Simulation summary

Within vdW-DF-cx, Ca₂GeO₄ [I4/mmm] (under 16 GPa pressure) is found to have a volume of 10.8 Å³ per atom. Experiment gives Ca2GeO4 (Pnma) at ambient pressure a volume of 14.46 Å³/atom (295 K, diffraction). Within SG4, BaSrRhGe [R3m] (-3% biaxial strain in the (0001) plane) is found to have a volume of 32.4 Å³ per atom. Within SevenNet-0 (machine-learned potential), RbAgF3 [I4/mcm] is found to have a volume of 17.4 Å³ per atom. Experimentally, it has a volume of 16.94 Å³/atom (diffraction). WCoRu₃ [Cm] was studied in r2SCAN, where its volume equals 13.4 Å³ per atom. Within r2SCAN+D3(BJ), C8H4N2S2 [P21/c] (at 1.5 GPa) is found to have a volume of 10.6 Å³ per atom. When C8H4N2S2 (P21/c) at ambient pressure is measured, the volume is 11.69 Å³/atom (153 K, diffraction). PdPtSi₂S₆ [Cm] was studied in rev-vdW-DF2, where its volume equals 20.7 Å³ per atom. Within r2SCAN, Zr2WCr2Mo [C2/m] is found to have a volume of 16.7 Å³ per atom. Mg2ZrCu [I4/mmm] was studied in r2SCAN-L, where its volume equals 19.0 Å³ per atom. Within PET-OMat-S+D3(BJ) (machine-learned potential), C₆H₄S₄ [P1̄] (under 1 GPa pressure) is found to have a volume of 13.0 Å³ per atom. When C6H4S4 (P-1) at ambient pressure is measured, the volume is 14.46 Å³/atom (100 K, diffraction). K₃GaH₂F₄ [C2/m] was studied in r2SCAN, where its volume equals 15.8 Å³ per atom. Within PBEsol, RbUO3Cl [P21/m] (+3% uniaxial strain along [100]) is found to have a volume of 21.1 Å³ per atom. When unstrained RbUO3Cl (P21/m) is measured, the volume is 20.88 Å³/atom (296 K, diffraction). Within r2SCAN, SrGeZnSb₂ [Cmc2₁] is found to have a volume of 27.8 Å³ per atom.